Computed values

crystal	space group	method	formation energy [eV/atom]	experimental value
2H-WSe2	-	SCAN	-0.53	formation enthalpy -185.3 kJ/mol (298 K)
K2B4O7	P-1, #2	r2SCAN0	-2.61	K2B4O7 (phase not stated): formation enthalpy -796.9 kcal/mol, or -2.658 eV/atom (polycrystal, 298 K, solution calorimetry)
cerussite (PbCO3)	-	hybrid DFT (HSE06)	-1.40	formation enthalpy -699.2 kJ/mol (cerussite, 298.15 K)
RbPb2Br5	I4/mcm	r2SCAN+D4	-1.33	-
tetragonal PbTiO3	P4mm	MS2	-2.38	formation enthalpy -1191 kJ/mol (single crystal, 298 K, Knudsen effusion mass spectrometry with DSC heat capacities)
Mn3Al2Si3O12	Ia-3d, #230	LAK	-2.82	formation enthalpy -5693.6 kJ/mol (spessartine, 298 K)
YAg2	I4/mmm, #139	HSEsol	-0.35	formation enthalpy -79.8 kJ/mol (high-temperature direct synthesis calorimetry)
olivine LiNiPO4	-	BEEF-vdW	-1.89	-
Cs2HgCl4	Pnma, #62	revPBE	-1.40	-
crednerite CuMnO2	-	revTPSS	-1.18	-
cristobalite-type BPO4	-	r2SCAN+rVV10	-2.52	-
ilmenite-type NaBiO3	-	DFT-PBEsol	-1.21	-
HgTe	F-43m	LAK	-0.03	formation enthalpy -32.2 kJ/mol (cubic, 298 K)
zinc-blende InSb	F-43m	rev-vdW-DF2	-0.08	formation enthalpy -30.5 kJ/mol
GdIn3	Pm-3m, #221	vdW-DF2	-0.31	-
Mn3Ta2O8	I4_1/a, #88	optB88-vdW	-2.41	-